C4H7KO6 (Cc): theory against experiment

### Volume
| source | value | notes |
|---|---|---|
| r2SCAN+rVV10 | 9.59 Å³/atom | calculated |
| experiment | 9.98 Å³/atom | 291 K, diffraction |